First-principles data

Li5InSn [R3m], (0001) surface by r²SCAN → E_surf 0.6 J m⁻²
Ba₁₅Cu₈ScO₂₄ [P1, No. 1] by r²SCAN+U → V/N 17 Å3/atom
ScMg₅ [P-62m, No. 189] by r²SCAN → theoretical VBM–CBM gap 0.0 eV
Ag₂InGaO₄ [P2/m, No. 10] by HSE06 → V/N 13 Å3/atom
Rb₂Ca(CO₃)₂ [R-3m, No. 166] by HSE06 → theoretical VBM–CBM gap 6.4 eV
BaPtGa3 [Cmcm] by r²SCAN+rVV10 → Wulff shape elongation 1.02, flatness of the Wulff construction 1.042, surface area fraction of the dominant form on the equilibrium crystal shape 31 %, Wulff-averaged surface energy 1.02 J m⁻², energy of formation of a 5 nm nanocrystal -0.550 eV per atom, equilibrium morphology sphericity 0.95
BiSbSe3 [Pnma] by HSE06+D3 → V/N 26 Å3/atom
In2SiTe [I-42d], (110) surface by r²SCAN+rVV10 → VBM depth below vacuum 5.0 eV
Bi2NiMnO6 [C2/c] by r²SCAN+U → V/N 12 Å3/atom
BiSb₇Te₁₂ [C2/m, No. 12] by r²SCAN+D4 → ΔE_f -0.1 eV per atom
TlNd3Te2 [Pnma] by r²SCAN → crystal density 7.62 g/cm³, formation energy with respect to competing phases -1 meV atom⁻¹, DOS at E_F 0.31 per eV per atom
Pd₆SnSb [P4/mmm, No. 123] by r²SCAN → ΔE_f -0.4 eV per atom
Cr₂TiO₈ (001) [C2/m, No. 12] by r²SCAN+rVV10 → semi-local DFT electron affinity (EA) 6.96 eV, ionisation potential from a semi-local functional 8.75 eV
ZnSb2O6 [P42/mnm] by r²SCAN → V/N 11 Å3/atom; vs measured: volume = 11.19 Å³/atom (diffraction)
zinc blende AlP [F-43m, No. 216] by r²SCAN+rVV10 → shear modulus G 51 GPa, modulus of elasticity 129 GPa
MgZr₂In₅ [Pbam, No. 55] by r²SCAN → Wulff shape elongation 1, flatness of the Wulff construction 1.03, surface area fraction of the dominant form on the equilibrium crystal shape 46.5 %, Wulff-averaged surface energy 0.75 J m⁻², energy of formation of a 5 nm nanocrystal -0.204 eV per atom, equilibrium morphology sphericity 0.88
NiIn₈As₇S₃₂ [C2, No. 5] by r²SCANh (remark: the magnetic order is undecided) → magnetic moment per atom 0.0 Bohr magnetons per atom
pyrochlore Lu₂Ti₂O₇ by r²SCAN+U → ΔE_f -3.6 eV per atom
Y₄ZnSi₃ [Pmm2, No. 25], Oᵢ center by r²SCAN → single-atom oxygen binding energy in the host 4.92 eV, ΔV_rel(O_i) 6.2 Å3, net cell magnetic moment change ΔM for one added O atom -0.40 μ_B
Cd₃BeS₄ [I-42m, No. 121], Br_{S} center by a hydrogen-like model (on r²SCAN's band mass) (remark: a hydrogen-like estimate) → E_C − E_D for the Br donor 0.04 eV, depth of the defect's deepest level from the nearer band edge 0.04 eV
rhombohedral AgSbTe₂ by GGA-PBEsol → V/N 27 Å3/atom; vs measured: AgSbTe2 (P4/mmm): volume = 27.91 Å³/atom (293 K, diffraction)
alpha-MoSi₂ (001) [I4/mmm, No. 139] by r²SCAN+rVV10 → E_surf 2.7 J m⁻²
NaBa₂O [Cmme, No. 67] by r²SCAN+rVV10 → magnetic moment per atom 0.0 Bohr magnetons per atom
Cs₃Au₂ [Pnma, No. 62] by r²SCAN → V/N 49 Å3/atom